DFT results

With r2SCAN, we obtain for CuAg3Ge2Se2Te4 in P1 a density of 5.885 g/cm³, a mean distance to the nearest neighbour of 2.539 Å, a lattice constant a of 7.016 Å, a lattice constant b of 7.410 Å, a lattice constant c of 7.493 Å and a mean distance from Ag to its 4 nearest neighbours of 2.752 Å. Calculations on CaNi2LiZn2 in P-3m1 with r2SCAN yield a density of 5.023 g/cm³, a mean distance to the nearest neighbour of 2.559 Å, a lattice constant a of 4.131 Å, a lattice constant c of 6.604 Å and a mean distance from the Li site to its 12 nearest neighbours of 2.677 Å. Calculations on CsRb3Ca4As2Sb2 in I4mm with r2SCAN yield a density of 3.374 g/cm³, a mean distance to the nearest neighbour of 3.259 Å, a lattice constant a of 7.453 Å, a lattice constant c of 16.71 Å, a mean distance from Cs to its 14 nearest neighbours of 4.127 Å and a mean distance from Rb to its 14 nearest neighbours of 4.144 Å. With r2SCAN, we obtain for A15 V3Ir in Pm-3n (-1.5% uniaxial strain along [001]) a density of 10.74 g/cm³, a mean distance to the nearest neighbour of 2.432 Å, a shortest distance from Ir to its first shell of neighbours of 2.630 Å, a longest distance from Ir to its first shell of neighbours of 2.666 Å and a mean transverse strain of 0.348 %. Calculations on Sr4PBiO in I4mm with r2SCAN yield a density of 4.890 g/cm³, a mean distance to the nearest neighbour of 2.757 Å, a lattice constant a of 4.885 Å, a lattice constant c of 17.26 Å and a mean distance from the P site to its 9 nearest neighbours of 3.339 Å. With HSE06, we obtain for tetragonal LiYO2 in I41/amd a density of 4.168 g/cm³, a mean distance to the nearest neighbour of 2.224 Å, a lattice constant a of 4.403 Å, a lattice constant c of 10.51 Å and a mean distance from the O site to its 6 nearest neighbours of 2.359 Å. Experiment gives it a = 4.44, c = 10.3 Å (tetragonal, powder, metastable, quenched from above 900 C). Experiment gives LiYO2 (phase not stated) a density of 4.12 g/cm³. Calculations on SrLa in P-3m1 with r2SCAN yield a density of 4.087 g/cm³, a mean distance to the nearest neighbour of 3.827 Å, a lattice constant a of 4.008 Å, a lattice constant c of 13.23 Å and a mean distance from the Sr site to its 12 nearest neighbours of 4.108 Å. With PBEsol, we obtain for CaCo2O6 in P-31m a density of 4.217 g/cm³, a mean distance to the nearest neighbour of 1.877 Å, a lattice constant a of 4.813 Å, a lattice constant c of 4.984 Å and a mean distance from the Co site to its 6 nearest neighbours of 1.819 Å. With r2SCAN, we obtain for CaTlInBr2Cl2 in Cm a density of 4.228 g/cm³, a mean distance to the nearest neighbour of 2.884 Å, a lattice constant a of 13.64 Å, a lattice constant b of 4.173 Å, a lattice constant c of 9.055 Å and a β of the conventional cell of 116.0 °. With r2SCAN, we obtain for ScNi5 in F-43m a density of 7.780 g/cm³, a mean distance to the nearest neighbour of 2.459 Å, a lattice constant a of 6.611 Å and a mean distance from the Ni site to its first shell of neighbours of 2.510 Å. Calculations on HfPt in P4/nmm with r2SCAN yield a density of 16.42 g/cm³, a mean distance to the nearest neighbour of 2.720 Å, a lattice constant a of 3.564 Å, a lattice constant c of 5.946 Å and a mean distance from the Pt site to its 14 nearest neighbours of 3.110 Å. Calculations on HgRhF6 in R-3 with r2SCAN yield a density of 6.193 g/cm³, a mean distance to the nearest neighbour of 1.965 Å, a lattice constant a of 5.147 Å, a lattice constant c of 14.64 Å and a mean distance from the Hg site to its 6 nearest neighbours of 2.309 Å. In the lab, it shows a = 5.133 Å (LiSbF6 type). Calculations on Cd3MgTe4 in P-4m2 with PBEsol yield a density of 5.322 g/cm³, a mean distance to the nearest neighbour of 2.802 Å, a lattice constant a of 4.588 Å, a lattice constant c of 12.92 Å and a mean distance from the Mg site to its 4 nearest neighbours of 2.786 Å. Calculations on Cd7S2Se2Te3 in C2/m with r2SCAN yield a density of 6.746 g/cm³, a mean distance to the nearest neighbour of 2.796 Å, a lattice constant a of 17.99 Å, a lattice constant b of 4.059 Å, a lattice constant c of 10.13 Å and a β of the conventional cell of 112.2 °. Calculations on CuGaTeSe in Cc with r2SCAN yield a density of 5.762 g/cm³, a mean distance to the nearest neighbour of 2.463 Å, a lattice constant a of 8.232 Å, a lattice constant b of 8.233 Å, a lattice constant c of 7.060 Å and a β of the conventional cell of 125.0 °. Calculations on K2CdGeCl6 in R3 with HSE06 yield a density of 2.824 g/cm³, a mean distance to the nearest neighbour of 2.724 Å, a lattice constant a of 7.354 Å, a lattice constant c of 17.93 Å and a mean distance from the Cd site to its 3 nearest neighbours of 2.610 Å. With r2SCAN, we obtain for CaInSe2 in P4/mmm a density of 5.017 g/cm³, a mean distance to the nearest neighbour of 2.939 Å, a lattice constant a of 4.156 Å, a lattice constant c of 5.996 Å and a mean distance from the In site to its 6 nearest neighbours of 2.958 Å. Calculations on V4CuRe3As4 in I4mm with r2SCAN yield a density of 10.84 g/cm³, a mean distance to the nearest neighbour of 2.527 Å, a lattice constant a of 5.236 Å, a lattice constant c of 12.57 Å, a mean distance from Cu to its 9 nearest neighbours of 2.633 Å and a mean distance from Re to its 9 nearest neighbours of 2.654 Å. With HSE06, we obtain for MgScNO in Pmma a density of 3.339 g/cm³, a mean distance to the nearest neighbour of 2.057 Å, a lattice constant a of 4.388 Å, a lattice constant b of 3.721 Å, a lattice constant c of 6.048 Å and a mean distance from the Sc site to its 4 nearest neighbours of 2.122 Å. Calculations on Ca3Zn2P4 in C2/m with r2SCAN yield a density of 3.408 g/cm³, a mean distance to the nearest neighbour of 2.557 Å, a lattice constant a of 15.06 Å, a lattice constant b of 4.042 Å, a lattice constant c of 6.516 Å and a β of the conventional cell of 112.9 °. Calculations on Al2S2BrI in Pmm2 with HSE06+D3 yield a density of 3.631 g/cm³, a mean distance to the nearest neighbour of 2.464 Å, a lattice constant a of 3.572 Å, a lattice constant b of 4.799 Å, a lattice constant c of 8.667 Å and a mean distance from the Al site to its 6 nearest neighbours of 2.474 Å. With r2SCAN, we obtain for LaZnGa in P63/mmc a density of 6.463 g/cm³, a mean distance to the nearest neighbour of 2.822 Å, a lattice constant a of 4.489 Å, a lattice constant c of 8.069 Å and a mean distance from the La site to its 12 nearest neighbours of 3.284 Å. Calculations on A15 trimolybdenum silicide with PBEsol yield a density of 9.126 g/cm³, a mean distance to the nearest neighbour of 2.503 Å, a lattice constant a of 4.863 Å and a mean distance from the Si site to its 12 nearest neighbours of 2.718 Å. Experiment gives it a density of 8.97 g/cm³ (A15, X-ray) and a = 4.893 Å (polycrystal). Calculations on SnY3C in Pm-3m with r2SCAN yield a density of 5.654 g/cm³, a mean distance to the nearest neighbour of 2.646 Å, a lattice constant a of 4.887 Å and a mean distance from the Sn site to its 12 nearest neighbours of 3.456 Å. Calculations on NbTi3Si4 in Pm with r2SCAN yield a density of 4.868 g/cm³, a mean distance to the nearest neighbour of 2.481 Å, a lattice constant a of 5.007 Å, a lattice constant b of 3.655 Å, a lattice constant c of 6.504 Å and a β of the conventional cell of 90.01 °. With PBEsol, we obtain for W3TiC4 in Cmmm a density of 13.28 g/cm³, a mean distance to the nearest neighbour of 2.156 Å, a lattice constant a of 6.117 Å, a lattice constant b of 8.639 Å, a lattice constant c of 3.063 Å and a mean distance from the W site to its 6 nearest neighbours of 2.166 Å. Calculations on YCuP in P-62m with r2SCAN yield a density of 5.868 g/cm³, a mean distance to the nearest neighbour of 2.630 Å, a lattice constant a of 6.827 Å, a lattice constant c of 3.859 Å and a mean distance from the Cu site to its 12 nearest neighbours of 2.869 Å. With r2SCAN, we obtain for ZnTiF6 in Fm-3m (-3% biaxial strain in the (001) plane) a density of 3.394 g/cm³, a mean distance to the nearest neighbour of 1.857 Å, a shortest distance from F to its first shell of neighbours of 1.839 Å, a longest distance from F to its first shell of neighbours of 2.061 Å and a strain normal to the (001) plane of 1.304 %. With r2SCAN, we obtain for Au3BiSe4 in I-42m a density of 8.361 g/cm³, a mean distance to the nearest neighbour of 2.595 Å, a lattice constant a of 6.078 Å, a lattice constant c of 12.00 Å and a mean distance from Au to its 4 nearest neighbours of 2.569 Å. With r2SCAN, we obtain for Sc2IrAg in Fm-3m a density of 9.017 g/cm³, a mean distance to the nearest neighbour of 2.857 Å, a lattice constant a of 6.598 Å and a mean distance from the Ag site to its 8 nearest neighbours of 2.857 Å. Calculations on Ge4AsP3Se4 in P1 with r2SCAN+D3(BJ) yield a density of 4.478 g/cm³, a mean distance to the nearest neighbour of 2.344 Å, a lattice constant a of 6.082 Å, a lattice constant b of 7.480 Å, a lattice constant c of 7.641 Å and a mean distance from As to its 3 nearest neighbours of 2.432 Å. Calculations on KP3 in I4/mcm with PBEsol yield a density of 1.890 g/cm³, a mean distance to the nearest neighbour of 2.332 Å, a lattice constant a of 7.476 Å, a lattice constant c of 8.302 Å and a mean distance from the P site to its first shell of neighbours of 1.967 Å.